According to DFT-r2SCAN, GaTiCo2 (P4/mmm, tetragonal) has a volume of 12.3 Å³/atom. When GaTiCo2 (Fm-3m) is measured, the volume is 12.47 Å³/atom (diffraction). According to DFT-r2SCAN, Ga2Sc (Cmmm, orthorhombic) has a volume of 17.7 Å³/atom. As measured, Ga2Sc (Imma) has a volume of 18.06 Å³/atom (diffraction).